Calculated properties

GeSi₇ in Cm, -1.6% biaxial strain in the (010) plane / PBEsol / cell volume per atom 20.0 Å^3/atom
cobalt molybdenum silicide (CoMo₂Si₂) in C2/m / PET-OMat-S (machine-learned potential) / cell volume per atom 13.4 Å^3/atom
Ta₄Ni₃ intermetallic in P6/mmm / MACE-MPA-0 (machine-learned potential) / cell volume per atom 14.9 Å^3/atom
beta-acetonitrile (C2H3N) in Cmc21, at 2 GPa / r2SCAN+D3(BJ) / cell volume per atom 8.4 Å^3/atom [experimental value: C2H3N (Cmc21) at ambient pressure: volume = 10.74 Å³/atom (206 K, diffraction)]
RuCrAs2 in Pmc21 / r2SCAN (remark: doubtful) / cell volume per atom 15.7 Å^3/atom
aluminum arsenate in C222₁, -3% biaxial strain in the (001) plane / HSE06 / cell volume per atom 15.2 Å^3/atom [experimental value: unstrained AlAsO4 (P3121): volume = 13.68 Å³/atom (diffraction)]
Ta₃W₂CN₄ in P3m1 / r2SCAN / cell volume per atom 10.6 Å^3/atom
SrZnSn intermetallic in P6̄m2 / HSE03 / cell volume per atom 29.1 Å^3/atom
MnNi₅Cu₆ intermetallic in Immm / r2SCAN / cell volume per atom 11.2 Å^3/atom
CdGaAsSe in R3m / r2SCAN / cell volume per atom 25.5 Å^3/atom
calcium cadmium zinc selenide (Ca₂CdZnSe₄) in I4̄2m / PBEsol / cell volume per atom 29.4 Å^3/atom
Al₅N₃PAs in R3m / r2SCAN / cell volume per atom 14.2 Å^3/atom
barium magnesium tin oxide (BaMgSn₂O₆) in R3 / PBEsol / cell volume per atom 13.2 Å^3/atom
MgZnGeO4 in Cm / r2SCAN / cell volume per atom 11.1 Å^3/atom
CS₁₄ in R3̄m, at 4.5 GPa / HSE06+D3(BJ) / cell volume per atom 20.2 Å^3/atom [experimental value: CS14 (R-3m) at ambient pressure: volume = 25.30 Å³/atom (diffraction)]
C15 ZrCo2 in Fd-3m, +1.5% biaxial strain in the (001) plane / EAM (force field) / cell volume per atom 14.1 Å^3/atom [experimental value: unstrained ZrCo2 (Fd-3m): volume = 13.89 Å³/atom (diffraction)]
hexagonal cadmium sulfide / Stillinger-Weber (force field) / cell volume per atom 24.8 Å^3/atom [experimental value: volume = 25.12 Å³/atom (diffraction)]
C₁₂H₄F₄Cl₂Se₂ in P1̄ / r2SCAN+D3(BJ) / cell volume per atom 13.3 Å^3/atom
Rb₂SnH₅F in I4mm, +1.5% uniaxial strain along [100] / PET-OMat-S (machine-learned potential) / cell volume per atom 18.6 Å^3/atom
Ba3Ga3Si2SbO14 in P321 / PBEsol / cell volume per atom 14.0 Å^3/atom
rubidium mercury scandium telluride (RbHg₂ScTe₄) in I222 / PET-OMAD-S+D3(BJ) (machine-learned potential) / cell volume per atom 33.3 Å^3/atom
Zr5MnRh4 in P4/mmm / PBEsol / cell volume per atom 16.9 Å^3/atom
lithium yttrium antimonide (Li₃YSb₂) in P3̄m1 / PET-OMat-S (machine-learned potential) / cell volume per atom 21.3 Å^3/atom
Ba₆MgAu intermetallic in I4/mmm / HSE06 / cell volume per atom 51.6 Å^3/atom
MgIn₂Se₂S₂ in C2 / LDA / cell volume per atom 25.1 Å^3/atom
cadmium mercury zinc telluride (CdHgZn₂Te₄) in Pm, +2.4% biaxial strain in the (001) plane / Stillinger-Weber (force field) / cell volume per atom 31.8 Å^3/atom
Zr6FeGaSn in P-6, -1% biaxial strain in the (0001) plane / mBEEF / cell volume per atom 20.0 Å^3/atom
Rh7Ag in Fm-3m, -1.2% biaxial strain in the (001) plane / PBEsol / cell volume per atom 13.7 Å^3/atom
Bi3SbSe2Te4 in Pm / MACE-MPA-0+D3(BJ) (machine-learned potential) / cell volume per atom 31.6 Å^3/atom
mercury selenide in P6₃/mmc / PBEsol / cell volume per atom 28.1 Å^3/atom [experimental value: HgSe (F-43m): volume = 28.15 Å³/atom (diffraction)]
CaTiIrGa intermetallic in F4̄3m / PET-OMAD-S (machine-learned potential) / cell volume per atom 16.3 Å^3/atom
sodium zinc arsenide (NaZn₄As₃) in R3̄m / PET-OMat-S (machine-learned potential) / cell volume per atom 21.1 Å^3/atom [experimental value: volume = 20.61 Å³/atom (200 K, diffraction)]